Calculations on Ruddlesden-Popper Ba2ZrS4 with revPBE+D3 yield a calculated band gap of 0.61 eV.
With r²SCANh, we obtain for argyrodite Ag8GeS6 (r2SCAN-optimized structure) a calculated least direct gap of 1.54 eV. Measurements on it find a band gap of 1.39 eV (single crystal, photocurrent quantum yield spectra).
With r²SCANh, Reuss's bound, as under hydrostatic pressure, we obtain for NbSe3 (space group P21/m) a bulk modulus of 24 GPa.
With PBE0, we obtain for Cd12Ge17B8O58 (space group P-4) a volume of 11.1 Å³/atom. Measurements on it find a volume of 11.02 Å³/atom (293 K, diffraction).